DFT results

Within PBEsol, ScInSi2O7 in Imma, #74 ((001) biaxial strain, ε = -3%) is found to have a mean electron effective mass of 0.49 m_e.
Within PBEsol, TiPdSi in P6_3mc, #186 is found to have a formation energy of -0.80 eV/atom.
Within PBEsol, BaMnOsO6 in P312, #149 ((0001) biaxial strain, ε = -4.5%) (remark: doubtful) is found to have a net magnetic moment of 0.11 μB/atom.
face-centered cubic rhodium metal was studied in HISS, where its density of states within about 0.2 eV of the Fermi level equals 0.732 states/eV per atom and its mean Fermi velocity equals 9.010 10⁵ m/s.
Cu3Se2 in R32, #155 (P = 4 GPa) was studied in PBEsol, where its calculated band gap equals 0.00 eV.
Within LAK, K2MoOCl5 in I4mm (remark: doubtful: it includes the strain energy of another functional's geometry) is found to have a formation energy of -1.89 eV/atom.
Sr4SnGeO8 in Cmmm, #65 was studied in r²SCAN, where its volume equals 13.9 Å³/atom.
Ti2ZnGa in P4/mmm, #123 ((001) biaxial strain, ε = +1.2%) was studied in r²SCAN, where its lattice constant a equals 4.051 Å, its lattice constant c equals 3.765 Å, its density equals 6.204 g/cm³, its mean distance to the nearest neighbour equals 2.765 Å, its shortest distance from Zn to its first shell of neighbours equals 2.765 Å and its longest distance from Zn to its first shell of neighbours equals 2.864 Å.
Within PBEsol, NaLiBa2Nb4O12 in I4/mmm (at 6 GPa) is found to have a volume of 12.4 Å³/atom.
Zr2N2Te in Immm was studied in SOGGA11, where its bulk modulus equals 113 GPa.
Experimentally, SrO (Fm-3m) has a band gap of 6.0 eV. CsCl-type strontium oxide was studied in WC, where its calculated band gap equals 2.74 eV.
Within PBEsol, Ba2CoB2O6 in R-3m (+1.2% biaxial strain in the (0001) plane) is found to have a spin polarisation near the Fermi level of -99.91 %, a largest spin moment on one atom of 2.578 μB, an energy relative to the unstrained cell of 2.983 meV/atom and a mean in-plane stress, positive in tension of 3.541 GPa.
Within mBJ, Sn3P4 in P-43m, #215 ((111) biaxial strain, ε = -0.8%) is found to have a hole mass (harmonic mean over directions) of 0.456 m_e and a median energy of the optical transitions of 3.985 eV.
Within r²SCAN, silver aluminium sulfide in P4_2/m, #84 is found to have a shear modulus (Hill average) of 6.08 GPa, a Young's modulus (Hill average) of 15.25 GPa, an elastic constant C11 of 17.71 GPa, an elastic constant C12 of -0.72 GPa and an elastic constant C13 of 3.89 GPa.
Within PBEsol, Ag2HfSO6 in R3, #146 is found to have a volume of 12.1 Å³/atom.
Within PBEsol, Ba2Ag2ZnO2Te2 in I4/mmm is found to have a bulk modulus of 63 GPa.
Within GAM, FrAg2CuSe2 in C2/m, #12 is found to have a bulk modulus of 12 GPa.
Ag2MnGeS4 in I-4, #82 (parallel spins) was studied in HSE06, where its calculated band gap equals 1.94 eV.
Ca2LaNaSe4 in Cmmm, #65 was studied in PET-OMAD-S (machine-learned potential), where its volume equals 26.5 Å³/atom.
In experiments on ZrSO (P213), the volume is 15.40 Å³/atom (diffraction). ZrSO in Pnma, #62 was studied in HSE06+D3(BJ), where its volume equals 15.8 Å³/atom.
Within HSE06, CaPbMo2O8 in I-4, #82 is found to have a calculated band gap of 3.83 eV.
Within SOGGA11, MgScSi6 in P4/mmm is found to have a volume of 17.2 Å³/atom.
Within r2SCAN+rVV10, Ge3Sc2Se3Te3 in R3m is found to have a density of states within about 0.4 eV of the Fermi level of 0.197 states/eV per atom.
Within PBEsol, PtPdGeSi in Pm, #6 (+2% strain applied along the [001] axis) is found to have a density of states within about 0.2 eV of the Fermi level of 0.270 states/eV per atom, an energy relative to the unstrained cell of 2.743 meV/atom and a uniaxial stress, positive in tension of 2.711 GPa.
Within r2SCAN+D3(BJ), C5H6N2O5 in P-1, #2 (P = 1 GPa) is found to have a mean electron effective mass of 4.38 m_e.
Within r2SCAN+D3(BJ), AlIn3Br12 in C2 (+1.6% biaxial strain in the (100) plane) is found to have an energy relative to the unstrained cell of 2.476 meV/atom and a mean in-plane stress, positive in tension of 0.859 GPa.
LiP2VS6 in P2/c, #13 was studied in rev-vdW-DF2 (remark: not the ground state), where its density of states within about 0.4 eV of the Fermi level equals 0.270 states/eV per atom, its spin polarisation near the Fermi level equals 35.65 % and its largest spin moment on one atom equals 1.610 μB.
Within r²SCAN, NbPtCu4 in F-43m, #216 ((001) biaxial strain, ε = +1.2%) is found to have a density of states within about 0.2 eV of the Fermi level of 0.569 states/eV per atom, an energy relative to the unstrained cell of 3.637 meV/atom and a mean in-plane stress, positive in tension of 3.925 GPa.
Within optB86b-vdW, ZnAl4As4Te in R3m, #160 is found to have a volume of 24.3 Å³/atom.
Within WC, Ca3Ag2Sn in P4/mmm, #123 is found to have a density of states within about 0.2 eV of the Fermi level of 0.539 states/eV per atom.
InIrF6 in R-3, #148 was studied in mBEEF, where its volume equals 13.7 Å³/atom.
Ca2ScNbO6 in Fm-3m, #225 was studied in LAK, where its calculated smallest direct gap equals 3.494 eV.